DFT results

| Compound | Space group | System | Functional | Result | experiment |
|---|---|---|---|---|---|
| AsCoZr | P4/nmm | - | PBEsol | calculated band gap 0.00 eV | - |
| SSn | P6̄m2 | - | vdW-DF-cx | volume 24.4 Å³ per atom | SSn (Pnma): volume = 24.31 Å³/atom (diffraction) |
| CuO₆Sn₂Zn | R3 | - | MACE-MPA-0 (machine-learned potential) | bulk modulus 170 GPa | - |
| AuF₆KNaRb | F4̄3m | - | LAK | volume 15.9 Å³ per atom | - |
| Cl₄K₂Pb | C2/m | (001) plane strained biaxially by +1.6%, remaining dimensions unchanged | TM | calculated smallest direct gap 3.455 eV | - |
| AsC₂Ti₃ | P6₃/mmc | (101̄0) plane strained biaxially by -3%, remaining dimensions unchanged | PBEsol | density of states within about 0.4 eV of the Fermi level 0.400 states/eV per atom; energy relative to the unstrained cell 33.08 meV/atom; mean in-plane stress, positive in tension -16.22 GPa | - |
| Cu₇Ni₅ | P3m1 | - | vdW-DF2 | density of states within about 0.4 eV of the Fermi level 0.935 states/eV per atom; spin polarisation near the Fermi level -27.91 %; largest spin moment on one atom 0.395 μB | - |
| CsO₂Yb | R3̄m | - | r2SCAN | volume 17.7 Å³ per atom | - |
| CdZnSe2 | Amm2 | - | PBEsol | volume 22.1 Å³ per atom | - |
| C₈H₆O₂ | P2₁/c | - | HSE06+D3(BJ) | lowest optical phonon at the zone centre (negative if imaginary) 40.89 cm⁻¹ | - |
| Hg₃MgS₂Se₂ | R3̄m | - | r2SCAN | density 8.157 g/cm³; mean distance to the nearest neighbour 2.764 Å; lattice constant a 3.917 Å; lattice constant c 38.99 Å; mean distance from the Hg site to its 6 nearest neighbours 2.827 Å | - |
| Ga₅LuNi | P4/mmm | under biaxial strain of +4.5% in the (001) plane | PET-MAD-S 1.6 (machine-learned potential) | volume 17.5 Å³ per atom | - |